{"formula": "ordered Cd₀.₂₅Zn₀.₇₅O", "sg": "Pm, monoclinic", "case": "+3% (001) biaxial strain", "xc": "r2SCAN", "effective mass of electrons [mₑ]": 0.13}
{"formula": "ZnSnO₂", "sg": "P4mm, tetragonal", "xc": "PBE+D3(BJ)", "formation energy [eV per atom]": -1.16}
{"formula": "In2PSb", "sg": "R3m", "case": "+2% biaxial strain in the (0001) plane, other dimensions held", "xc": "r2SCAN", "calculated energy band gap [eV]": 0.00}
{"formula": "Pd₅La", "sg": "P6/mmm, hexagonal", "case": "+3% (0001) biaxial strain", "xc": "PET-MAD-S 1.6 (machine-learned potential)", "atomic volume [Å3/atom]": 19.1, "expt.": "unstrained Pd5La (P6/mmm): volume 17.97 Å³/atom (diffraction)"}
{"formula": "alpha-quartz SiO₂", "xc": "rigid-ion Morse (force field)", "atomic volume [Å3/atom]": 12.7, "expt.": "volume 12.56 Å³/atom (298 K, diffraction)"}
{"formula": "CrAuAgO₄", "sg": "Pnma, orthorhombic", "xc": "PBE+U", "largest atomic spin magnetic moment [Bohr magnetons]": 0.000}
{"formula": "InHg", "sg": "R3̄m, rhombohedral", "xc": "PBEsol", "(ρλ)_ab [10⁻¹⁶ Ω m²]": 8.469, "ρλ along the c-axis [10⁻¹⁶ Ω m²]": 7.938}
{"formula": "Na₆S₅O", "sg": "P3, trigonal", "case": "+1% uniaxial deformation along [11̄00]", "xc": "PBEsol", "lattice constant a [angstrom]": 7.539, "c-axis length [angstrom]": 5.299, "ρ [g/cm³]": 2.015, "⟨d_NN⟩ [angstrom]": 2.267, "minimum first-shell distance around O [angstrom]": 1.718, "maximum distance from O to its first-shell neighbors [angstrom]": 1.718}
{"formula": "1T-PtSe₂", "xc": "r2SCAN+D3(BJ)", "remark": "doubtful: it relaxed to a cell whose proportions differ from the given one's by over 8%", "atomic volume [Å3/atom]": 21.0, "expt.": "volume 20.18 Å³/atom (diffraction)"}
{"formula": "SiGe₁₁", "sg": "P3m1, trigonal", "xc": "PBEsol", "atomic volume [Å3/atom]": 22.5}
{"formula": "Mn₂Sr₂O₅", "sg": "P4/mmm, tetragonal", "case": "spin-restricted", "xc": "PBEsol", "atomic volume [Å3/atom]": 11.5, "expt.": "Mn2Sr2O5 (Pbam): volume 12.58 Å³/atom (diffraction)"}
{"formula": "Zn₂CuMgO₄", "sg": "P4̄2m, tetragonal", "xc": "PBEsol", "remark": "doubtful: it includes the strain energy of another functional's geometry", "formation energy [eV per atom]": -1.46}
{"formula": "altaite (PbTe)", "case": "+1.5% strain along [001], no Poisson relaxation", "xc": "PET-MAD-S 1.6 (machine-learned potential)", "remark": "without LO-TO splitting", "highest optical phonon frequency at Γ [cm^-1]": 34, "expt.": "unstrained PbTe (rocksalt, Fm-3m): highest zone-centre phonon 25.81 cm⁻¹ (single crystal, 100 K, inelastic neutron scattering)"}
{"formula": "ordered Ba₀.₅Sr₀.₅TiO₃", "sg": "Amm2, orthorhombic", "xc": "PBE", "calculated smallest direct gap [eV]": 2.479, "expt.": "Ba0.5Sr0.5TiO3 (alloy, Pm-3m): smallest direct gap 3.96 eV (film, optical transmittance)"}
{"formula": "AuFe₆Eu₁₂", "sg": "Im3̄, cubic", "xc": "PBE+U", "calculated band gap on the k-point mesh, which may exceed the true gap (0 if below 0.1 eV) [eV]": 0.00}
{"formula": "HfBe₅", "sg": "P6/mmm, hexagonal", "xc": "vdW-DF-cx", "mean density of states in a window of roughly ±0.2 eV centred on E_F [states/eV per atom]": 0.230}